{"compound": "Zr4AuAlN2", "space_group": "P-6m2", "method": "WC", "density of states within about 0.2 eV of the Fermi level [states/eV per atom]": 0.514}
{"compound": "RbAuSe", "space_group": "Cmcm, #63", "method": "HSE06@PBE", "calculated smallest direct gap [eV]": 2.888}
{"compound": "Si₂Te₃S", "space_group": "C2, #5", "method": "PET-MAD-S 1.6 (machine-learned potential)", "transverse speed of sound in a polycrystal [km/s]": 1.832, "elastic Debye temperature [K]": 191.8}
{"compound": "Ag2GaAlO4", "space_group": "I-4", "method": "TPSS", "calculated smallest direct gap [eV]": 0.548}
{"compound": "Ag₄TiTe₄", "space_group": "I4̄2m, #121", "system": "(110) biaxial strain, ε∥ = -4.5%, ε⊥ = 0", "method": "PET-OMAD-S+D3(BJ) (machine-learned potential)", "energy relative to the unstrained cell [meV/atom]": 48.11, "mean in-plane stress, positive in tension [GPa]": -7.207}
{"compound": "Cs₂KCl₃", "space_group": "P3̄m1, #164", "method": "HSE03", "calculated smallest direct gap [eV]": 5.898}
{"compound": "NaAg₃ZrSe₄", "space_group": "P4̄3m, #215", "system": "biaxial ε∥ = -2%, (111) plane", "method": "PET-OMAD-S (machine-learned potential)", "energy relative to the unstrained cell [meV/atom]": 1.699, "mean in-plane stress, positive in tension [GPa]": -0.519}
{"compound": "K2NiF4-type Ba₂SnO₄", "system": "+1.5% uniaxial strain parallel to [100]", "method": "DFT-r2SCAN", "energy relative to the unstrained cell [meV/atom]": 1.656, "uniaxial stress, positive in tension [GPa]": 2.342}
{"compound": "CrCo₅", "space_group": "P4/mmm, #123", "method": "DFT-r2SCAN", "lowest optical phonon at the zone centre (negative if imaginary) [cm⁻¹]": 117.1}
{"compound": "VSe", "space_group": "P6₃/mmc, #194", "system": "biaxial ε∥ = -0.8%, (0001) plane", "method": "MACE-MPA-0 (machine-learned potential)", "remark": "not the ground state", "volume [Å³ per atom]": 17.8, "lab value": "unstrained VSe (P63/mmc): volume 16.59 Å³/atom (diffraction)"}
{"compound": "Sc2ZrMg", "space_group": "Pmmm", "method": "DFT-PBEsol", "longitudinal speed of sound in a polycrystal [km/s]": 5.047, "transverse speed of sound in a polycrystal [km/s]": 2.720, "elastic Debye temperature [K]": 318.9}
{"compound": "ZrOsSn", "space_group": "P-62m", "method": "SevenNet-l3i5 (machine-learned potential)", "volume [Å³ per atom]": 19.6}
{"compound": "Fe8Co2GaSn", "space_group": "I4/mmm", "method": "TM", "remark": "doubtful: it includes the strain energy of another functional's geometry", "formation energy [eV per atom]": -0.01}
{"compound": "GaAl₂N₂P", "space_group": "I4̄m2, #119", "method": "DFT-r2SCAN", "formation energy [eV per atom]": -0.76}
{"compound": "TlGaSSe", "space_group": "R3m, #160", "method": "HSE06+D3(BJ)", "volume [Å³ per atom]": 24.5}
{"compound": "InGa4Sb2As3", "space_group": "R3m", "method": "AM05", "remark": "doubtful: it includes the strain energy of another functional's geometry", "formation energy [eV per atom]": -0.17}